Computed values

| formula | space group | case | functional | calculated bandgap [eV] | experiment |
|---|---|---|---|---|---|
| monoclinic ordered KSn0.5Ge0.5Cl3 | Pm, no. 6 | -0.75% biaxial strain in the (100) plane | HSE06@PBE | 3.88 | - |
| monoclinic ordered Cd0.75Hg0.25S0.5Se0.5 | Cm, no. 8 | - | PBEsol | 0.21 | - |
| rutile (TiO2) | - | - | PBEsol | 1.81 | band gap 3.0 eV (rutile, bulk) |
| rock salt LiCl | Fm-3m, no. 225 | +1% biaxial strain in the (001) plane | LDA | 6.12 | unstrained LiCl (rock salt, Fm-3m): band gap 9.4 eV (mostly low-temperature values) |
| monoclinic In4Al2Sb2PN3 | Pm, no. 6 | - | r²SCAN+SOC | 0.00 | - |
| HfZrO4 | Pc | - | GW (G0W0 from PBE) | 5.61 | - |
| cubic GaP | - | on the lattice of AlP | HSE06@PBE | 2.30 | unstrained GaP (zincblende, F-43m): band gap 2.25 eV (300 K) |
| orthorhombic SbOH | Fddd, no. 70 | at 9 GPa | PBE | 0.00 | - |
| tetragonal GaAl2P3 | I-4m2, no. 119 | on the lattice of GaAl2As3 | HSE06@PBE | 2.36 | - |
| monoclinic ordered Mg0.5Zn0.5O | Cm, no. 8 | -0.75% uniaxial strain along [100] | LDA | 1.82 | Mg0.5Zn0.5O (alloy, P63mc): band gap 4.5 eV (film) |
| inverse spinel Cd2SnO4 | Imma, no. 74 | - | PBEsol | 0.15 | - |
| trigonal ordered In0.875Ga0.125Te0.125Se0.875 | P3m1, no. 156 | +3% shear strain between [11-20] and [1-100] | rev-vdW-DF2 | 0.00 | - |
| hexagonal TiNbAlC | P6_3mc, no. 186 | - | PBE | 0.00 | - |
| monoclinic ordered ZnGe0.5Si0.5N2 | P2_1, no. 4 | -3% uniaxial strain along [100] | rSCAN | 2.99 | - |
| rhombohedral FePt | R-3m, no. 166 | - | r²SCAN | 0.00 | FePt (P4/mmm): band gap 0 eV (metallic, no gap) |
| TlInSeTe | Ima2 | - | GW (G0W0 from PBE) | 0.93 | - |